First-principles data

crystal  space group  system  experimental value  method  remark  result
AlPb  P4/mmm, tetragonal  -  -  PBE  doubtful  density of electronic states g(E) within roughly 0.4 eV on either side of the Fermi level 0.551 states/eV per atom
Li5AgCl6  P-3m1  -  -  WC  -  computed widest DOS gap near the Fermi level E$_F$ 3.232 eV; computed gap between the highest occupied and lowest unoccupied levels 3.232 eV
InGaAlSb3  Imm2  (100) surface, 4.4 Å film  -  PBEsol  -  electron affinity χ 4.0 eV
Al$_6$P$_5$As  Pmm2, orthorhombic  neutral interstitial H atom, 24-atom cell, from the pure elements  -  PBE+D3  doubtful: it includes the strain energy of another functional's geometry  defect formation enthalpy ΔH$_f$ 1.9 eV
PdSe  P4$_2$/m, tetragonal  Au dopant on a Pd site (site 2 of 3), 1 in 16  -  PBEsol  doubtful: the average over energy may be far from the value at the Fermi level itself, and can even change the other way  density of electronic states g(E) within roughly 0.4 eV on either side of the Fermi level 0.186 states/eV per atom
Ge$_2$N$_2$O  Cmc2$_1$, orthorhombic  (0 1 0) slab, 11.7 Å film  -  HSE06@PBE  -  computed E$_{gap}$ 3.0 eV
BaAuAs  P6$_3$/mmc, hexagonal  La dopant on a Ba site, 1 in 8  -  r²SCAN  -  computed gap between the highest occupied and lowest unoccupied levels 0.000 eV
2H-WTe$_2$  P6$_3$/mmc, hexagonal  two-dimensional crystal, 2 layers  WTe2 (1T' monolayer, Pmn21): band gap = 0.06 eV (monolayer, film, doped, ARPES)  HSE06  -  computed E$_{gap}$ 1.4 eV
SnCuO$_2$  P4mm, tetragonal  two-dimensional crystal, 1 layer  -  PBE+D3  doubtful  work function φ 4.8 eV
Y$_3$Ag$_2$  -  film with its surfaces parallel to the (100) planes, about 8 Å thick  -  PBE  -  density of electronic states g(E) within roughly 0.2 eV on either side of the Fermi level 1.345 states/eV per atom
ordered Si$_{3.5}$Ge$_{2.5}$C  R3m, rhombohedral  -  -  revTPSS  doubtful  density of electronic states g(E) within roughly 0.4 eV on either side of the Fermi level 0.101 states/eV per atom
ScBS$_3$  I$\bar{4}$m2, tetragonal  (1 0 0) slab, 3.4 Å film  -  PBEsol  -  valence band maximum below the vacuum level 5.7 eV
BaPbZrSnO6  F-43m  -  -  PBE  -  mean atomic volume 15 A^3/atom
InGa2Sb3  Imm2  -  -  PBE  -  frequency of the lowest Γ-point optical mode (negative values denote imaginary frequencies) 44.49 cm⁻¹
wurtzite CdTe  -  -  CdTe (F-43m): volume = 34.01 Å³/atom (diffraction)  PBE  -  mean atomic volume 36 A^3/atom
Nb  -  (1 1 1) slab, 5.7 Å film  -  PBEsol  -  density of electronic states g(E) within roughly 0.2 eV on either side of the Fermi level 0.880 states/eV per atom
ilmenite CdSnO$_3$  -  -  -  LDA  -  mean atomic volume 12 A^3/atom
NiGa$_2$S$_4$  P$\bar{3}$m1, trigonal  two-dimensional crystal, 1 layer  -  vdW-DF-cx  doubtful: the smearing may have much effect on the result  density of electronic states g(E) within roughly 0.2 eV on either side of the Fermi level 0.483 states/eV per atom; spin polarisation in the vicinity of the Fermi level -24.72 %; max. atomic spin moment m$_s$ 0.973 Bohr magnetons
MoAg  P2$_1$/m, monoclinic  (0 1 0) slab, 6.1 Å film  -  PBEsol  -  density of electronic states g(E) within roughly 0.2 eV on either side of the Fermi level 0.882 states/eV per atom
NbIr$_3$  -  film with its surfaces parallel to the (111) planes, about 9 Å thick  -  PBE  -  density of electronic states g(E) within roughly 0.2 eV on either side of the Fermi level 0.821 states/eV per atom
KSbO$_2$  C2/c, monoclinic  (0 0 1) slab, 11.5 Å film  -  PBE+D3(BJ)  -  valence band maximum below the vacuum level 4.4 eV
ordered Hf$_{0.5}$Zr$_{0.5}$Si  Pmn2$_1$, orthorhombic  (1 0 0) slab, 5.6 Å film  -  PBEsol  -  work function φ 3.8 eV
YSc$_2$Ga$_2$N$_5$  R$\bar{3}$m, rhombohedral  Cd dopant on a Ga site, 1 in 6  -  r2SCAN+SOC  doubtful: it includes the strain energy of another functional's geometry  substitution energy 2.6 eV
ordered MoS$_{0.5}$Te$_{1.5}$  P3m1, trigonal  neutral Te vacancy (site 2 of 3), 24-atom cell  -  rev-vdW-DF2  -  average outward breathing displacement of the defect's nearest neighbours -0.094 angstrom; displacement d$_{max}$ of the most displaced host atom 0.120 angstrom
Hf$_2$SSe$_2$Te  Pm, monoclinic  two-dimensional crystal, 4 layers  -  r2SCAN+rVV10  doubtful: so small a gap may close between the k-points  computed E$_{gap}$ 0.0 eV
BaPt$_2$S$_3$  P4$_1$2$_1$2, tetragonal  -  -  PET-OMat-S (machine-learned potential)  -  formation energy -1.0 eV/atom
WMoSe$_3$Te  C2/m, monoclinic  two-dimensional crystal, 2 layers  -  HSE06  -  computed E$_{gap}$ 1.4 eV
In$_2$Ga$_2$AlAs$_5$  R3m, rhombohedral  -  -  SevenNet-l3i5 (machine-learned potential)  -  G$_H$ 26.84 GPa; polycrystalline Young's modulus (Hill) 69.25 GPa; C$_{11}$ 93.39 GPa; C$_{12}$ 36.09 GPa; C$_{13}$ 34.18 GPa; C$_{33}$ 99.41 GPa
GeSi$_5$  Imm2, orthorhombic  neutral Si vacancy (next to 4 Si), 30-atom cell  -  PBEsol  -  average outward breathing displacement of the defect's nearest neighbours -0.340 angstrom; displacement d$_{max}$ of the most displaced host atom 0.453 angstrom
BiSbSTe$_2$  Pm, monoclinic  -  -  PET-OMat-S (machine-learned potential)  -  frequency of the lowest Γ-point optical mode (negative values denote imaginary frequencies) 31.94 cm⁻¹
2H-SnS$_2$  -  two-dimensional crystal, 1 layer  SnS2 (P-3m1): electron affinity = 4.16 eV (single crystal, 300 K, slight surface contamination, possible band bending, XPS and IPES)  r2SCAN+rVV10  -  electron affinity χ 5.2 eV
ZnO  P4$_2$/mnm, tetragonal  neutral O vacancy, under +3% of biaxial strain in the (001) plane, 32-atom cell, O-rich  -  SevenNet-0 (machine-learned potential)  -  defect formation enthalpy ΔH$_f$ 4.5 eV